DFT results

With optB88-vdW, we obtain for Y2FeNi (P4/mmm) a magnetic moment per atom of 0.36 μB/atom.
With MACE-MPA-0+D3(BJ) (machine-learned potential), we obtain for orthorhombic LiMgTlO3 (Imm2) an atomic volume of 11.1 Å³ per atom.
With evGW0@r2SCAN, we obtain for rhombohedral SrScInSnO6 (R3) a calculated energy gap of 4.51 eV.
With r2SCAN meta-GGA, we obtain for MgHg2S3 (Cc) a formation enthalpy of -0.70 eV atom⁻¹.
With PET-MAD-S 1.6 (machine-learned potential), we obtain for Al2PN (P-4m2) an alloy formation enthalpy from the F-43m parent compounds AlP and AlN of 308.6 meV per atom.
With vdW-DF, we obtain for trigonal SrMg2N2 (P-3m1) ((0001) plane strained biaxially by +2%, remaining dimensions unchanged) a strain energy per atom of 7.651 meV per atom and a mean biaxial stress (tension positive) of 3.841 GPa.
With HSE06 hybrid DFT, we obtain for monoclinic Mg3Zn2O5 (C2/m) (-0.75% (010) biaxial strain) an atomic volume of 9.4 Å³ per atom.
Calculations on tetragonal WSi (P4/nmm) with PET-OMAD-S (machine-learned potential) yield an atomic volume of 13.9 Å³ per atom.
With r2SCAN+rVV10, we obtain for cubic CrFe4Ni (F-43m) an atomic volume of 12.7 Å³ per atom.
With r2SCAN meta-GGA, we obtain for cubic Cs2NaInH6 (Fm-3m) (pressure: 1.5 GPa) an a-axis length of 8.690 angstrom, a theoretical density of 4.146 g/cm3, an average nearest-neighbor distance ⟨d_NN⟩ of 2.227 angstrom, a shortest center-to-vertex distance in the In coordination polyhedron of 1.960 angstrom, a maximum first-shell In–neighbour separation r_max of 1.960 angstrom and a ΔV/V_0 of -5.458 %.
With SevenNet-l3i5 (machine-learned potential), we obtain for cubic MgPdF6 (Fm-3m) (remark: without LO-TO splitting) a maximum zone-center phonon frequency (no LO-TO splitting) of 624 cm-1.
With HSE06 hybrid DFT, we obtain for orthorhombic TiRhPdAg (Pmmm) (at the lattice parameters of ZrRhPdAg) (remark: without LO-TO splitting) a maximum zone-center phonon frequency (no LO-TO splitting) of 206 cm-1.
Calculations on cubic TiRhAs (F-43m) with DFT (PBEsol) yield an atomic volume of 16.5 Å³ per atom. Measurements on TiRhAs (Pnma) find a volume of 14.88 Å³/atom (diffraction).
With TM, we obtain for cubic TiNi4Cu (F-43m) an atomic volume of 11.5 Å³ per atom.
With r2SCAN meta-GGA, we obtain for rhombohedral BaPd2Ga (R-3m) (remark: doubtful) a c-axis Drude plasma frequency of 2.210 eV.
With optB88-vdW, we obtain for rhombohedral BaCdBiBr (R-3m) (at the lattice parameters of BaSrBiBr) a calculated energy gap of 0.00 eV.
Calculations on cubic BaCoIn3 (Pm-3m) with SOGGA yield a polycrystalline longitudinal sound velocity of 3.973 km/s, a shear sound speed (polycrystalline) of 2.263 km/s and a Θ_D (elastic) of 257.9 K.
With PET-OMAD-S (machine-learned potential), we obtain for tetragonal PbSi6C7 (I-4m2) a single-crystal elastic constant C44 of 192.8 GPa, a Poisson's ratio from the Hill-averaged bulk and shear moduli of 0.190, a polycrystalline longitudinal sound velocity of 9.033 km/s, a shear sound speed (polycrystalline) of 5.589 km/s and a Θ_D (elastic) of 818.4 K.
With MACE-MPA-0 (machine-learned potential), we obtain for rhombohedral Ga2B2As3Sb (R3m) (at the lattice parameters of Ga2B2P3Sb) (remark: without LO-TO splitting) a maximum zone-center phonon frequency (no LO-TO splitting) of 534 cm-1.
Calculations on tetragonal zircon BiVO4 (I41/amd) (+2.25% biaxial strain in the (001) plane, other dimensions held) with HISS (remark: without LO-TO splitting) yield a maximum zone-center phonon frequency (no LO-TO splitting) of 911 cm-1. In experiments on unstrained BiVO4 (I41/amd), the highest zone-centre phonon is 858 cm⁻¹ (Raman).
With BLYP, we obtain for TiTe2 (Fd-3m) an atomic volume of 31.6 Å³ per atom. In experiments on TiTe2 (P-3m1), the volume is 26.76 Å³/atom (diffraction).
Calculations on Ca2CuO3 (Immm) with PET-OMat-S (machine-learned potential) yield an atomic volume of 12.8 Å³ per atom. Measurements on it find a volume of 12.56 Å³/atom (diffraction).
With SevenNet-0+D3(BJ) (machine-learned potential), we obtain for rhombohedral Zn2SnGeO6 (R3) a minimum optical phonon frequency ω_min at the Γ point (imaginary modes negative) of 111.5 cm-1.
With DFT (PBEsol), we obtain for monoclinic YNbO4 (P2/c) a hole effective mass (harmonic mean over directions) of 1.721 m₀, a polycrystalline shear modulus in the Voigt-Reuss-Hill approximation of 69.53 GPa, a Young's modulus E in the Hill approximation of 182.3 GPa, a frequency of the highest optical mode at Γ in the computed cell of 792.9 cm-1, a Poisson's ratio from the Hill-averaged bulk and shear moduli of 0.311 and a polycrystalline longitudinal sound velocity of 6.695 km/s.
Calculations on tetragonal LaSbO4 (I41/a) with r2SCAN meta-GGA yield an average electron effective mass of 0.48 m₀.
With DFT (PBEsol), we obtain for AgTaO3 (R-3c) an atomic volume of 12.0 Å³ per atom. Experiment gives AgTaO3 (R3c) a volume of 12.10 Å³/atom (diffraction).
Calculations on orthorhombic Pb3Ge5 (Amm2) with HSE06 hybrid DFT yield an electronic density of states near the Fermi level (within about 0.2 eV) of 0.120 states/eV per atom, a polycrystalline shear modulus in the Voigt-Reuss-Hill approximation of 26.31 GPa, a Young's modulus E in the Hill approximation of 66.44 GPa, a Poisson's ratio from the Hill-averaged bulk and shear moduli of 0.263, a polycrystalline longitudinal sound velocity of 3.430 km/s and a shear sound speed (polycrystalline) of 1.946 km/s.
Calculations on orthorhombic SnPSe (Immm) with r2SCAN meta-GGA (remark: doubtful: the gap is so narrow that the bands may be inverted) yield an average electron effective mass of 0.35 m₀.
Calculations on monoclinic Sc2InAlN4 (C2/m) (uniaxially strained by -2.4% along [100], zero transverse strain) with B1WC yield a calculated E_g^dir of 3.036 eV.
Calculations on orthorhombic InGa3Sb3As (Pmm2) (uniaxially strained by +1.5% along [100], zero transverse strain) with r2SCAN meta-GGA (remark: without LO-TO splitting) yield a maximum zone-center phonon frequency (no LO-TO splitting) of 232 cm-1.
With SOGGA, we obtain for orthorhombic CaZn2AlGa (F222) an atomic volume of 18.3 Å³ per atom.
Calculations on trigonal RaMgPH (P3m1) (+1% (0001) biaxial strain) with rVV10+SOC yield a calculated energy gap of 1.92 eV.